formula; space group; case; experiment; theory; remark; result
Y3Au5; P-62m; (10-10) surface, 18.9 Å film; -; N12; doubtful: it includes the strain energy of another functional's geometry; surface energy γ 1.27 J m-2
cubic CoPdScZn; #216; Ni-for-Pd substitution (Ni_Pd), 1 in 8; -; GGA-PBEsol; -; electronic DOS in a window of about ±0.4 eV centered on the Fermi energy 0.522 states/eV per atom
Mn2O3; Ia-3; neutral Mn vacancy (site 1 of 2), 40-atom cell; Mn2O3 (Ia-3): band gap = 1.4 eV (film, optical absorptance); r2SCAN50; -; "calculated largest energy gap near the Fermi level 5.138 eV; calculated HOMO-LUMO energy gap ΔEHL 5.138 eV; cell spin magnetic moment 57 μB; highest spin magnetic moment among all atomic sites 3.614 μB"
hexagonal AuSnSr; #187; -; AuSnSr (Pnma): volume = 25.91 Å³/atom (diffraction); PET-OMAD-S (machine-learned potential); -; average volume per atom 26.3 Å³ per atom